When ordered Ga0.5Al0.5As0.5Sb0.5 (P3m1, trigonal) (biaxially strained by +0.8% in the (0001) plane) is calculated with PET-OMat-S (machine-learned potential) (remark: without LO-TO splitting), the highest-frequency Γ mode without LO–TO splitting is 305 cm^-1.

We ran PBE on CdO (P42/mnm) and found that its atomic volume is 18 Å³ per atom. Experimentally, CdO (Fm-3m) has a volume of 12.95 Å³/atom (diffraction).

When NbMo (Cmmm, orthorhombic) is calculated with PET-OMat-S (machine-learned potential) (remark: without LO-TO splitting), the highest-frequency Γ mode without LO–TO splitting is 233 cm^-1.

We ran LDA on a 2D form of GeSe (uniaxial Δa/a_0 = +3%, with a the shortest lattice vector) (remark: doubtful: the k-points may have missed a band edge, or a crossing of bands) and found that its valence band maximum below the vacuum level is 4.6 eV.

We ran MACE-MPA-0 (machine-learned potential) on Ag5InPO6 (P312, trigonal) and found that its lowest zone-center optical phonon frequency (negative if imaginary) is 40.61 cm^-1.

When TiSiO4 (Pmc21, orthorhombic) is calculated with PBE (remark: doubtful), the hole effective mass m_h* harmonically averaged over directions is 1.661 m0.

When Na9Sn4 (Cmcm, orthorhombic) is calculated with PET-OMat-S (machine-learned potential), the atomic volume is 29 Å³ per atom. In experiments on it, the volume is 28.99 Å³/atom (diffraction).

We ran PBEsol on CaPb2TeO6 (Fm-3m, cubic) and found that its calculated band gap is 2.5 eV.

We ran PBE on TaWO4 (Pmn21, orthorhombic) and found that its formation energy is -2.2 eV/atom.

When ordered Sn0.5Si1.5C3 (R3m, rhombohedral) is calculated with LDA (remark: doubtful: it includes the strain energy of another functional's geometry), the formation energy is 0.9 eV/atom.

When NaBeSb (P63/mmc, hexagonal) (biaxially strained by -2.4% in the (0001) plane) is calculated with GW (G0W0@PBE), the calculated band gap is 1.3 eV.

We ran PBE on a 2D form of ZrSnS2Se2 (in-plane strain: +1.5%, biaxial) and found that its strain energy is 3.822 meV/atom and its mean in-plane 2D stress (positive = tensile) is 0.980 N/m.